VNb2CN2 (space group P-6m2), lattice fixed to that of TaNb2CN2 / SCAN / theoretical E_gap: 0.00 eV
Fe2CoPdNi4 (space group Pmmm), uniaxial strain ε = -0.75% along [010] / GGA-PBEsol / theoretical E_gap: 0.00 eV
ordered TiSi0.625Ge0.375 (space group P2/m), uniaxial ε_[001] = +3%, ε_⊥ = 0 / r2SCAN meta-GGA / theoretical E_gap: 0.00 eV
ordered Hg0.125Zn0.875Se0.125Te0.875 (space group Pm) / r2SCAN meta-GGA / theoretical E_gap: 1.00 eV
ordered Hf0.5Zr0.5O2 (space group P-4m2), +0.5% biaxial strain parallel to (110) / PBE0 / theoretical E_gap: 6.66 eV
GeSnSe4, sheet, +0.8% biaxial strain in its plane / PBE0@PBE / theoretical E_gap: 1.56 eV
TaMoN2 (space group P6_3/mmc), (10-10) plane strained biaxially by +1.5%, remaining dimensions unchanged / GGA-PBE / theoretical E_gap: 0.00 eV
ordered K0.5Na0.5BiO3 (space group R3), lattice fixed to that of KNaNb2O6 / GGA-PBEsol / theoretical E_gap: 1.55 eV
PtSSe, 2D slab, isotropic in-plane strain of +4.8% / HSE06@PBE / theoretical E_gap: 1.75 eV
WTiMo2Te8 (space group Pmm2), uniaxial strain ε = +0.75% along [100] / rev-vdW-DF2 / theoretical E_gap: 0.00 eV
YNbO4 (space group P-4m2) / GW (G₀W₀@PBE) / theoretical E_gap: 2.89 eV [expt.: YNbO4 (monoclinic fergusonite, C2/c): band gap = 4.56 eV (powder, 300 K, diffuse reflectance)]
HfZr2VN4 (space group Pmm2) / HSE06 hybrid DFT / theoretical E_gap: 0.00 eV